Calculated properties

| crystal | symmetry | system | functional | result | observed |
|---|---|---|---|---|---|
| trigonal intermetallic SrMn2Bi2 | P-3m1, No. 164 | - | r²SCAN | hole mass in the heaviest direction 1.33 mₑ; holes' distance to the next band at their edge 0.00 eV; electrons' least distance to the next band, among the states near their edge 0.60 eV; holes' least distance to the next band, among the states near their edge 0.00 eV | - |
| tetragonal GeSiO4 | I-4, No. 82 | temperature: 300 | Boltzmann equation in PET-MAD (on a structure that the potential relaxed and DFT didn't) | mean lattice thermal conductivity at 300 K by the Boltzmann equation in a learned potential 13.30 W/(m K); lattice thermal conductivity in its best direction at 300 K by the Boltzmann equation in a learned potential 14.80 W/(m K); lattice thermal conductivity in its worst direction at 300 K by the Boltzmann equation in a learned potential 10.3 W/(m K); ratio of the best direction's lattice thermal conductivity to the worst's at 300 K by the Boltzmann equation in a learned potential 1.44; mean lattice thermal conductivity with one isotope of each element at 300 K by the Boltzmann equation in a learned potential 13.50 W/(m K); mean width of the phonons, as a share of their frequency, at 300 K by the Boltzmann equation in a learned potential 1.6 % | - |
| hexagonal lutetium scandium telluride LuSc2Te3 | P63/mmc, No. 194 | - | r²SCAN | net magnetic moment 0.00 μB/atom | - |
| rhombohedral intermetallic Pd4ZnAl3 | R3, No. 146 | - | r²SCAN | volume 14.4 Å³/atom | - |
| YGaO | Cmcm | - | r²SCAN+rVV10 | width of the clear window above the lowest plasmon 0.36 eV; width of the hyperbolic range of photon energy 2.01 eV; chroma C* 12; lightness L* 69; redness a* 5; yellowness b* 11 | - |
| monoclinic Ba2BiTaO6 | - | - | HSE | computed band gap 3.53 eV | Ba2BiTaO6 (R-3): band gap 3.2 eV (film, 40 nm, optical absorption) |
| orthorhombic yttrium molybdenum ruthenium boride Y2MoRuB4 | Pmn21, No. 31 | - | GGA-PBE | volume 12.9 Å³/atom | - |
| monoclinic lithium orthoniobate (Li3NbO4) | P2/c, No. 13 | spin polarization neglected | r²SCAN+U | density 3.97 g/cm³ | - |
| monoclinic Zr(SCN)2S | C2/m, No. 12 | - | r²SCAN | electronic permittivity 5.59 | - |
| tetragonal barium niobium oxide BaNb4O6 | P4/mmm, No. 123 | - | r²SCAN | logarithmic mean energy of the phonons that couple in r2SCAN 29.5 meV; product of λ and the phonons' mean square energy 352 meV² | - |
| rhombohedral sodium scandium selenide NaSc4Se5 | R-3m, No. 166 | - | r²SCAN+rVV10 | formation energy -1.84 eV/atom | - |
| tetragonal zirconium rhenium hydride ZrRe2H4 | I41/a, No. 88 | - | r²SCAN | formation energy -0.04 eV/atom | - |
| monoclinic La4BiO4(SO4)(OH)S2 | Pc, No. 7 | - | r²SCAN | computed band gap 2.55 eV | - |
| La2O2(CN2) | Cmce | - | r²SCAN | formation energy -2.33 eV/atom | - |
| rhombohedral yttrium gallium sulfide YGaS3 | R3m, No. 160 | - | r²SCAN+rVV10, averaged at 300 K | mean hole mass 1.24 mₑ | - |
| trigonal sodium nickel gallium silicide Na3NiGaSi | P-3m1, No. 164 | - | r²SCAN+rVV10 | net magnetic moment 0.00 μB/atom | - |